Calculated properties

When α-Si3N4 (P31c) is calculated with non-SCC DFTB (tight binding), the volume per atom is 10.4 Å3/atom. As measured, Si3N4 (P31c) has a volume of 10.49 Å³/atom (diffraction). When Bi2VSr (I4/mmm) (-1.5% biaxial strain in the (001) plane) is calculated with DFT-PBEsol, the electronic density of states near the Fermi level (within about 0.2 eV) is 0.658 states/eV per atom, the spin polarization around the Fermi energy is 32.20 %, the max. atomic spin moment m_s is 2.428 Bohr magnetons, the ΔE vs. the undeformed cell is 3.126 meV atom⁻¹ and the direction-averaged in-plane stress σ_ip (positive for tension) is -1.090 GPa. When SnTiPb2O6 (Fm-3m) is calculated with DFT-PBE, the unit-cell edge length a is 8.095 Å, the density is 8.478 g cm⁻³, the mean nearest-neighbour distance is 2.162 Å, the shortest Pb–neighbor distance in the first coordination shell is 2.862 Å and the d_max from Pb to its first coordination shell is 2.862 Å. When GdLa3O6 (P3m1) is calculated with DFT (LDA), the heat of formation is -3.80 eV per atom. When Al3GaN4 (Pm) is calculated with rev-vdW-DF2, the volume per atom is 10.9 Å3/atom. We ran DFT (LDA) on a 2D sheet of VWSe3Te (on the lattice of WMoSe3Te) and found that its electronic density of states near the Fermi level (within about 0.2 eV) is 0.718 states/eV per atom and its max. atomic spin moment m_s is 0.000 Bohr magnetons. We ran rev-vdW-DF2 on Ge4SSe2Te (Pm) and found that its orientationally averaged effective hole mass (harmonic average) is 0.947 m₀. When AlYO3 (R3) is calculated with SevenNet-l3i5 (machine-learned potential), the arithmetic mean of the Voigt and Reuss shear moduli is 68.42 GPa, the modulus of elasticity (Hill average) is 174.8 GPa, the single-crystal elastic constant C11 is 261.9 GPa, the single-crystal elastic constant C12 is 109.2 GPa, the single-crystal elastic constant C13 is 60.52 GPa and the single-crystal elastic constant C33 is 209.8 GPa. We ran PET-MAD-S 1.6 (machine-learned potential) on AgCuKI3 (Pmm2) and found that its B_0 is 24 GPa. When W6PtAl (Pm-3) is calculated with DFT (LDA), the electronic density of states near the Fermi level (within about 0.2 eV) is 0.443 states/eV per atom. We ran PW91 on InTiZrN (P-6m2) (-2.25% biaxial strain in the (0001) plane) and found that its electronic density of states near the Fermi level (within about 0.2 eV) is 0.453 states/eV per atom. When SnHgCaSe3 (P-6) (on the lattice of CaHgGeSe3) is calculated with TASK, the orientationally averaged effective hole mass (harmonic average) is 0.836 m₀. We ran GFN1-xTB (tight binding) on Al5P3As2 (I-4m2) (-2.25% biaxial strain in the (110) plane) and found that its ΔE vs. the undeformed cell is 6.697 meV atom⁻¹ and its direction-averaged in-plane stress σ_ip (positive for tension) is -2.290 GPa. When Al9Ir3Gd2 (Cmcm) is calculated with PBE+U, the unit-cell edge length a is 13.08 Å, the unit-cell parameter b is 7.626 Å and the unit cell dimension c is 9.528 Å. When InN is calculated with DFT-PBE, the heat of formation is 0.10 eV per atom. In the lab, InN (P63mc) shows a formation enthalpy of -4.8 kcal/mol, or -0.104 eV/atom (298 K). When a 2D sheet of C (+0.8% biaxial strain in its plane) is calculated with PET-OMat-S (machine-learned potential) (remark: without LO-TO splitting), the highest Γ-point phonon frequency is 1507 cm-1. When FeCdMg6O8 (P4/mmm) (-0.5% biaxial strain in the (001) plane) is calculated with PET-OMat-S (machine-learned potential), the volume per atom is 10.4 Å3/atom. We ran DFT-PBE on Rb2WCl6 (Fm-3m) (at 0.5 GPa) and found that its volume per atom is 28.3 Å3/atom. In experiments on Rb2WCl6 (Fm-3m) at ambient pressure, the volume is 27.42 Å³/atom (293 K, diffraction). When NbLaSe4 (I41/a) (-3% biaxial strain in the (001) plane) is calculated with DFT-PBE, the volume per atom is 28.3 Å3/atom. We ran PET-OMAD-S (machine-learned potential) on rock-salt TaC (+1.5% uniaxial strain along [111]) and found that its ΔE vs. the undeformed cell is 2.040 meV atom⁻¹ and its uniaxial stress (+ tensile, − compressive) is 4.163 GPa. We ran DFT-PBEsol on PtFeV6 (Pm-3) and found that its density is 9.047 g cm⁻³, its mean nearest-neighbour distance is 2.357 Å, its unit-cell edge length a is 4.675 Å and its mean bond length between the Pt site and its 12 nearest neighbours is 2.628 Å. We ran DFT-r2SCAN on PdNiGeSi (Pm) (at 9 GPa) and found that its electronic density of states near the Fermi level (within about 0.4 eV) is 0.253 states/eV per atom. We ran PBE+D3(BJ) on Cu3ZnO4 (I4mm) (on the lattice of ZnSn3O4) and found that its mean nearest-neighbour distance is 1.931 Å and its mean bond length between the Cu site and its 4 nearest neighbours is 1.934 Å. When SnSSe (P3m1) (-1.2% biaxial strain in the (0001) plane) is calculated with r²SCAN+D3(BJ), the ΔE vs. the undeformed cell is 3.426 meV atom⁻¹ and the direction-averaged in-plane stress σ_ip (positive for tension) is -1.852 GPa. We ran DFT-PBEsol on Al4PSb3 (P-4m2) (+4.5% shear strain between [001] and [110]) and found that its mean nearest-neighbour distance is 2.559 Å, its shortest P–neighbor distance in the first coordination shell is 2.442 Å and its d_max from P to its first coordination shell is 2.469 Å. When Zn3SSeTe (P3m1) is calculated with SevenNet-0 (machine-learned potential) (remark: without LO-TO splitting), the highest Γ-point phonon frequency is 264 cm-1. We ran LDA+SOC on PtPbS4 (P-3m1) and found that its electronic density of states near the Fermi level (within about 0.2 eV) is 0.212 states/eV per atom. We ran GFN1-xTB (tight binding) on W4S3Se5 (P3m1) (-1% biaxial strain in the (0001) plane) (remark: doubtful: it relaxed to a cell whose proportions differ from the given one's by over 8%) and found that its electron effective mass m* is 0.67 m₀. We ran DFT-PBEsol on Ga2CdGeN4 (I-4) and found that its unit-cell edge length a is 4.591 Å, its unit cell dimension c is 9.240 Å, its density is 6.488 g cm⁻³, its mean nearest-neighbour distance is 1.943 Å, its shortest Ge–neighbor distance in the first coordination shell is 1.886 Å and its d_max from Ge to its first coordination shell is 1.886 Å. We ran rSCAN on a 2D sheet of AsP (+1.5% biaxial strain in its plane) and found that its theoretical band gap is 1.03 eV. When Ni4CoSi10 (R-3m) is calculated with SevenNet-l3i5 (machine-learned potential), the volume per atom is 13.2 Å3/atom. When TiZr3O6Se2 (Pm) is calculated with DFT-PBE, the volume per atom is 15.5 Å3/atom.